Co₂Si₃, (0001) thin film, thickness ~9 Å, Ge replacing the outermost Si atoms / HSE / average DOS within approximately ±0.2 eV of the Fermi level: 0.420 states/eV per atom
MAX-phase Ta₂GaC, germanium dopant on a carbon site, 1 out of 8 / GGA-PBEsol / average DOS within approximately ±0.4 eV of the Fermi level: 0.398 states/eV per atom
trigonal SrIrGaO₆(112̄0) slab in P312, 7.7 Å thick / r²SCAN / average DOS within approximately ±0.2 eV of the Fermi level: 0.405 states/eV per atom
HfZrSn in Pnma, (001) surface, 13.6 Å film / HSE / work function Φ: 3.2 eV
orthorhombic CsI₂Br (cesium diiodobromide) in Pnma, (001) face, 14.5 Å thick / HSE / VBM depth below vacuum: 6.7 eV
monoclinic Ag₂Au₃Sn in C2 / WC / average DOS within approximately ±0.4 eV of the Fermi level: 0.296 states/eV per atom
Hf4BiAsP2 in P-6m2, Ti substituting for Hf (3-fold site), 1 in 16 / r²SCAN / lattice parameter a: 3.759 angstrom / lattice parameter c: 12.95 angstrom / ⟨d⟩ from the doped site to its 3 NNs: 2.482 angstrom / volumetric strain based on volume per atom: -0.660 %
La4SnSbSe2 in P2/m, neutral Sn-on-Se antisite (site 2 of 2), 32-atom cell / r²SCAN / average displacement of first-nearest-neighbor atoms away from the defect site: 0.030 angstrom / largest atomic shift in the host crystal: 0.044 angstrom
orthorhombic LaRhSi₂ in Cmcm / rev-vdW-DF2 (remark: doubtful: it includes the strain energy of another functional's geometry) / formation energy from the elements: -0.9 eV/atom
PdFe3CuNi2 in P1 / HSE (remark: doubtful: it includes the strain energy of another functional's geometry) / formation energy from the elements: -0.1 eV/atom
rhombohedral Ag₃AuSe₂(101̄0) slab in R32, 4.2 Å thick / r²SCAN / VBM depth below vacuum: 5.4 eV
Sc2TaNbO8 in P2, neutral Nb interstitial, 24-atom cell / r²SCAN / largest atomic shift in the host crystal: 0.176 angstrom
scheelite-type lanthanum orthoarsenate, antimony dopant on an arsenic site, 1 out of 10 / HSE / calculated largest eigenvalue gap in the neighborhood of the Fermi level: 5.660 eV / calculated electronic gap between occupied and empty levels: 5.660 eV
Y5GeTe4 in I4/m, (001) surface, 9.0 Å film / LDA (remark: doubtful: it includes the strain energy of another functional's geometry) / surface energy: 0.7 J m-2
cubic Fe₃As(111) slab in Pm3̄m, 8.3 Å thick / GGA-PBEsol / net magnetization: 1.7 μ_B/atom
NbW4Mo in P3m1, (11-20) surface, 4.5 Å film / PET-OMAD-S (machine-learned potential) / surface energy: 3.1 J m-2
rock salt tin monotelluride, tantalum dopant on a tin site, 1 out of 16 / HISS / total magnetic moment per cell: 3 μ_B / largest local magnetic moment (spin contribution): 1.968 μ_B
monoclinic NiV₂Se₆ in C2/m, two-dimensional structure, number of layers: 1 / rVV10 / work function Φ: 5.3 eV
hexagonal Cu₅In(101̄0) slab in P6̄2m, 15.9 Å thick / SG4 / calculated energy gap: 0.0 eV
cubic Y₂Ni₂O₇ in Fd3̄m, phosphorus dopant on an oxygen site (next to 2 Ni), 1 out of 28 / r²SCAN+rVV10 / total magnetic moment per cell: 5 μ_B / largest local magnetic moment (spin contribution): 0.878 μ_B
BaCa3Pd in P63/mmc, (10-10) surface, 7.0 Å film / GGA-PBEsol / surface energy: 0.4 J m-2
Pb7S5SeTe in Imm2, neutral Te-on-Pb antisite (site 7 of 7), 28-atom cell, from the pure elements / HSE (remark: doubtful: it includes the strain energy of another functional's geometry) / formation enthalpy: 2.2 eV
InSiS3 in C2/m, sheet, 2 layers / rev-vdW-DF2 / electron affinity χ: 4.8 eV
hexagonal W₂MoSe₂Te₄ in P6̄m2, neutral antisite selenium on the molybdenum sublattice, 36-atom simulation cell / rVV10 (remark: doubtful) / total magnetic moment per cell: 0.226 μ_B / largest local magnetic moment (spin contribution): 0.095 μ_B
orthorhombic Si₆C₅Ge in C222, neutral carbon vacancy (site 2 of 3), supercell size: 72 atoms, reference: pure elements / HSE (remark: doubtful: it includes the strain energy of another functional's geometry) / formation enthalpy: 2.7 eV
trigonal FeCo₈Ni₃(101̄0) slab in P3̄1m, 3.7 Å thick / r²SCAN / surface energy: 2.6 J m-2
Sn5Se5S in C2/m / GGA-PBEsol (remark: without LO-TO splitting) / maximum zone-center phonon frequency (no LO-TO splitting): 163 cm⁻¹
monoclinic Sr₂Sb₂O₂S₃ in C2/m / HSE / calculated largest eigenvalue gap in the neighborhood of the Fermi level: 1.665 eV / calculated electronic gap between occupied and empty levels: 1.665 eV; vs experimental value: Sr2Sb2O2S3 (P21/c): band gap = 2.44 eV (powder, diffuse reflectance)
hexagonal CsYbS₂ in P6₃/mmc, selenium dopant on a sulfur site, 1 out of 16 / HSE / average DOS within approximately ±0.4 eV of the Fermi level: 0.600 states/eV per atom
orthorhombic calcium titanium oxide, tantalum dopant on a titanium site, with 25% tantalum / HSE (remark: doubtful: the moment doesn't fit the electron count, so bands are partly filled on this k-mesh) / calculated largest eigenvalue gap in the neighborhood of the Fermi level: 3.709 eV / calculated electronic gap between occupied and empty levels: 0.000 eV / total magnetic moment per cell: 0.750 μ_B / largest local magnetic moment (spin contribution): 0.256 μ_B; vs experimental value: undoped CaTiO3 (perovskite, Pnma): band gap = 3.5 eV (approximate)
Cd2SnSiP4 in I-4, (100) surface, 5.8 Å film / HSE / calculated energy gap: 1.4 eV
monoclinic Ag₂GeS₃(010) slab in Cc, 6.0 Å thick / HSEsol / electron affinity χ: 4.5 eV